First-principles data

| crystal | symmetry | system | theory | remark | result | observed |
|---|---|---|---|---|---|---|
| tellurium trioxide (TeO3) | Pnnm, orthorhombic | - | optPBE-vdW | - | lowest optical phonon frequency at Γ (imaginary shown as negative) 70.31 cm-1 | - |
| 1T-TiTe2 | P-3m1 | +0.5% uniaxial strain along [1-100] | GW (G0W0@PBEsol) | - | computed band gap 0.00 eV | unstrained TiTe2 (P-3m1): band gap = 0 eV (metallic, no gap) |
| PtMn | P4/mmm, tetragonal | - | r2SCAN meta-GGA | - | average volume per atom 14.8 A^3/atom | volume = 13.79 Å³/atom (diffraction) |
| Ba3As2P4N8O6 | P-1 | - | r2SCAN meta-GGA | doubtful | hole effective mass (harmonic mean over directions) 1.550 m₀ | - |
| W2Nb2Te5Se3 | Pm, monoclinic | - | r²SCAN+rVV10 | - | computed band gap 0.00 eV | - |
| HfPdZn2 | P4/mmm | - | SevenNet-0 (machine-learned potential) | - | lowest optical phonon frequency at Γ (imaginary shown as negative) 63.53 cm-1 | - |
| BeCuAgGeTe4 | I-4 | - | vdW-DF2 | - | electronic DOS in a window of about ±0.4 eV centered on the Fermi energy 0.527 states/eV per atom | - |
| Ca2Pd3Ga | R-3m, rhombohedral | - | MACE-MPA-0 (machine-learned potential) | - | G_VRH 34.83 GPa; isotropic Young's modulus in the Voigt–Reuss–Hill (VRH) scheme 91.14 GPa; elastic stiffness constant C11 134.9 GPa; elastic stiffness constant C12 46.74 GPa; elastic stiffness constant C13 50.25 GPa; elastic stiffness constant C33 150.4 GPa | - |
| MgCdZn2S3Se | Cm | - | r2SCAN meta-GGA | - | formation energy -1.06 eV/atom | - |
| ZrRuAl2 | F-43m, cubic | - | GW (G0W0@r²SCAN) | - | computed band gap 0.28 eV | - |
| rock-salt cadmium sulphide | - | uniaxial [001] strain of +4.5% | r2SCAN meta-GGA | - | strain energy Es 11.28 meV per atom; axial stress under uniaxial loading (tensile positive) 3.697 GPa | - |
| chalcopyrite silver gallium telluride | - | - | DFT-LDA | - | average volume per atom 28.9 A^3/atom | volume = 29.51 Å³/atom (diffraction) |
| Cd2Mg5Te7 | R3m, rhombohedral | - | DFT (PBEsol) | - | average volume per atom 33.6 A^3/atom | - |
| RbAgSe | P63/mmc, hexagonal | - | DFT (PBEsol) | without LO-TO splitting | highest Γ-point phonon frequency 154 cm-1 | - |
| Ta3V2CN4 | P-6m2, hexagonal | - | DFT (PBEsol) | - | electronic DOS in a window of about ±0.2 eV centered on the Fermi energy 0.409 states/eV per atom; G_VRH 229.0 GPa; isotropic Young's modulus in the Voigt–Reuss–Hill (VRH) scheme 561.2 GPa; elastic stiffness constant C11 626.5 GPa; elastic stiffness constant C12 200.9 GPa; elastic stiffness constant C13 146.3 GPa | - |
| LaMo2Si2C | P4/mmm | +0.8% uniaxial strain along [110] | r2SCAN meta-GGA | - | average volume per atom 16.4 A^3/atom | - |
| Ca2MoCuN2 | Pmmm | - | r2SCAN meta-GGA | - | average volume per atom 16.5 A^3/atom | - |
| fluorite-type nickel disilicide | - | biaxially strained by +3.6% in the (111) plane | HSE12s | - | average volume per atom 13.5 A^3/atom | unstrained NiSi2 (Fm-3m): volume = 13.17 Å³/atom (diffraction) |
| Ti2RhPtIn2 | P-6m2 | - | SevenNet-l3i5 (machine-learned potential) | - | elastic stiffness constant C44 13.53 GPa; ν_VRH 0.431; polycrystalline longitudinal elastic wave velocity vl 4.110 km s⁻¹; polycrystalline transverse sound velocity 1.427 km s⁻¹; elastic-constant Debye temperature TD 186.2 K | - |
| GeO | I4/m | - | optB86b-vdW | - | computed minimum direct band gap 1.940 eV | - |
| Ti2Al3 | Fdd2, orthorhombic | - | MS2 | doubtful: it includes the strain energy of another functional's geometry | formation energy -0.38 eV/atom | - |
| half-Heusler ZrCoSb | F-43m | - | optB88-vdW | - | average volume per atom 18.9 A^3/atom | - |
| CaAgSb | F-43m, cubic | - | vdW-DF-cx | - | formation energy -0.64 eV/atom | - |
| ScGa4N5 | I-4m2, tetragonal | - | r2SCAN meta-GGA | - | lowest optical phonon frequency at Γ (imaginary shown as negative) 117.4 cm-1; orientation-averaged phonon thermal conductivity at 300 K 73.46 W/mK; κL (⊥ c, 300 K) 90.50 W/mK; average lattice thermal conductivity of the isotopically pure crystal at 300 K 80.60 W/mK | - |